Computed values

Calculations on the (110) facet of CdLi2Sb (Fm-3m, #225) (film thickness 7.1 Å) with DFT-PBEsol yield an electronic density of states near the Fermi level (within about 0.2 eV) of 0.318 states/eV per atom.
With HSE03, we obtain for the (11-20) facet of NiCo2Ir (P-6m2, #187) (film thickness 3.9 Å) a calculated band gap Eg of 0.00 eV.
Calculations on a neutral Y vacancy in Ta2YN4 (Cmcm, #63) (42-atom cell, μi = μi(pure element)) with BLYP (remark: doubtful: it includes the strain energy of another functional's geometry) yield a formation energy E_f of 3.46 eV.
Calculations on Al3Ga2BSb6 (Cm, #8) with DFT-r2SCAN yield a mean nearest-neighbour distance of Sb of 2.506 angstrom.
With DFT-HSE06, we obtain for V3B4 (C2/m, #12) an electronic density of states near the Fermi level (within about 0.4 eV) of 0.292 states/eV per atom.
Calculations on Fe4YGe2 (P42/mnm, #136) with PBEsol+DMFT yield a largest persistent d-electron local moment in the paramagnet of 0.813 μB, a largest instantaneous d-shell moment m_inst of 1.950 μB and a mass enhancement factor of 2.130.
Calculations on the (10-10) facet of W5Ta4 (P-3m1, #164) (film thickness 15.7 Å) with SOGGA yield an electronic density of states near the Fermi level (within about 0.2 eV) of 0.831 states/eV per atom.
With MACE-MPA-0 (machine-learned potential), we obtain for Zr4Ta2C5 (C2/m) a lowest zone-centre optic mode frequency (negative when imaginary) of 129.5 cm^-1.
Calculations on Zn4NiRh3 (P4/mmm, #123) with PBEsol+SOC yield an electronic density of states near the Fermi level (within about 0.4 eV) of 0.707 states/eV per atom.
With MACE-MPA-0 (machine-learned potential), we obtain for barium metatantalate (P-31m, #162) a K0 of 87 GPa.
With DFT-PBEsol, we obtain for the (11-20) facet of tungsten diboride (R-3m, #166) (film thickness 6.0 Å) an electronic density of states near the Fermi level (within about 0.2 eV) of 0.395 states/eV per atom.
Calculations on Bi substituting for Mo in MoN (P3m1) (1 in 18) with PET-OMAD-S (machine-learned potential) yield a substitution energy E_sub of 4.71 eV.
Calculations on neutral Al on the Co site in Al3Co2RhHf3 (P31m, #157) (27-atom cell, μi = μi(pure element)) with DFT-PBEsol yield a formation energy E_f of 0.42 eV.
Calculations on barium digermanide (P6/mmm, #191) with HISS+SOC yield a cell volume per atom of 27.9 A^3/atom. Experimentally, BaGe2 (I41/amd) has a volume of 27.76 Å³/atom (diffraction).
Calculations on the (100) facet of Z phase (CrTaN) (film thickness 7.5 Å) with PBEsol+DMFT yield a largest persistent d-electron local moment in the paramagnet of 1.452 μB, a largest instantaneous d-shell moment m_inst of 2.496 μB and a mass enhancement factor of 1.781.
Calculations on MoGaO4 (I41md) with DFT-PBEsol yield a cell volume per atom of 10.6 A^3/atom.
Calculations on RuI3 (P-31m) with r²SCAN+rVV10 yield an a of 6.806 angstrom and a c-axis lattice parameter of 6.467 angstrom.
Calculations on the (110) facet of RhTi2 (I4/mmm, #139) (film thickness 8.6 Å) with r²SCAN+D3(BJ)-ATM yield a specific surface energy of 2.54 J/m^2.
With rSCAN, we obtain for Rb3KCl8F4 (I4/mmm, #139) (remark: doubtful: it includes the strain energy of another functional's geometry) a formation energy from the elements of -1.52 eV atom⁻¹.
With DFT-PBEsol, we obtain for a neutral Al vacancy in AlSm3C (Pm-3m, #221) (40-atom cell, μi = μi(pure element)) a formation energy E_f of 1.17 eV.
With EAM (force field), we obtain for Al2CuNi3 (Cmmm, #65) (remark: doubtful: it relaxed to a cell whose proportions differ from the given one's by over 8%) a K0 of 59 GPa.
With HSE12, we obtain for Pd on the Rh site in Ni2RhIr (I-4m2, #119) (substitution level 1/9) an electronic density of states near the Fermi level (within about 0.4 eV) of 0.622 states/eV per atom.
With r²SCAN+SOC, we obtain for Sn4In3AgBa2 (P-4m2, #115) an electronic density of states near the Fermi level (within about 0.4 eV) of 0.330 states/eV per atom.
With r²SCAN+rVV10, we obtain for In on the Zn site in ZnAuZr2 (I4/mmm, #139) (substitution level 1/8) a substitution energy E_sub of -0.32 eV.
Calculations on Co on the Si site in zinc silicate-V (substitution level 1/4) with r²SCAN+rVV10 (remark: doubtful: it includes the strain energy of another functional's geometry) yield a substitution energy E_sub of 6.28 eV.
With DFT-r2SCAN, we obtain for Co on the Cu site in CuNi3CaB (P6/mmm, #191) (substitution level 1/6) a substitution energy E_sub of 0.75 eV.
Calculations on Zn3Ti2Hf (P4/mmm, #123) with DFT-r2SCAN yield a formation energy from the elements of -0.23 eV atom⁻¹.
With DFT-PBEsol, we obtain for Pt3CuAl6 (P3m1) a lowest zone-centre optic mode frequency (negative when imaginary) of 64.88 cm^-1.
With rVV10, we obtain for Cl on the S site (site 6 of 7) in GeSb4S7 (P21/m, #11) (substitution level 1/28) (remark: doubtful) a substitution energy E_sub of -0.13 eV.
Calculations on the (100) surface of Pd4AuIn (C2/m) (12.6 Å film) with DFT-PBEsol yield a specific surface energy of 1.75 J/m^2.
With r²SCAN+SOC, we obtain for the (110) surface of Mg4AgGa5 (P4/mmm) (6.3 Å film) (remark: doubtful: it includes the strain energy of another functional's geometry) a specific surface energy of 0.76 J/m^2.
With DFT-PBEsol, we obtain for La2PtN2 (I4/mmm) an elastic stiffness constant C44 of 40.01 GPa, a Voigt-Reuss-Hill Poisson ratio ν_VRH of 0.306, a longitudinal wave velocity of the polycrystalline aggregate of 4.647 km s⁻¹, a transverse elastic wave velocity in the polycrystal of 2.456 km s⁻¹ and a θD^el of 315.9 K.